{"formula": "CsWO3F", "sg": "P1", "xc": "HSE06", "theoretical least direct gap [eV]": 3.85}
{"formula": "Bi2MoO6", "sg": "Fmm2", "experiment": "Bi2MoO6 (Pca21): volume = 13.62 Å³/atom (diffraction)", "xc": "HSE06", "volume [Å³ per atom]": 14}
{"formula": "Lu2RhCl2", "sg": "P-3m1", "xc": "r2SCAN+rVV10", "net magnetic moment [μB per atom]": 0.1}
{"formula": "TiSiTe", "sg": "P4/nmm", "xc": "rev-vdW-DF2", "theoretical band gap [eV]": 0.0}